Rb2TiCl6 (space group P-3m1), on the lattice of Cs2TiCl6 by RS-DDH → theoretical smallest valence-to-conduction band gap at the same k-point 4.938 eV
Pb2MgSe3 (space group P-3m1, #164) by B3LYP → theoretical smallest valence-to-conduction band gap at the same k-point 1.531 eV
CsSiS3 (space group P-1, #2), +0.75% uniaxial deformation along [100] by r²SCAN0 → theoretical smallest valence-to-conduction band gap at the same k-point 4.443 eV
zinc-blende AlP (space group F-43m, #216), +2% uniaxial deformation along [110] by DFT-HSE06 → theoretical smallest valence-to-conduction band gap at the same k-point 4.011 eV [observed: unstrained AlP (zincblende, F-43m): smallest direct gap 3.62 eV (300 K, excitonic gap, photoluminescence)]
cubic Ca3PCl3 by TPSSh → theoretical smallest valence-to-conduction band gap at the same k-point 2.597 eV
Al2CaO4 (space group P2_1/m, #11), +2.4% strain along [100], no Poisson relaxation by DFT-r2SCAN → theoretical smallest valence-to-conduction band gap at the same k-point 5.817 eV
tetragonal LaSeF by DFT (LDA) → theoretical smallest valence-to-conduction band gap at the same k-point 1.129 eV [observed: band gap 2.3 eV (powder, diffuse reflectance)]
Bi6WO12 (space group R-3), +3% shear strain between [1-100] and [11-20] by B1WC → theoretical smallest valence-to-conduction band gap at the same k-point 3.650 eV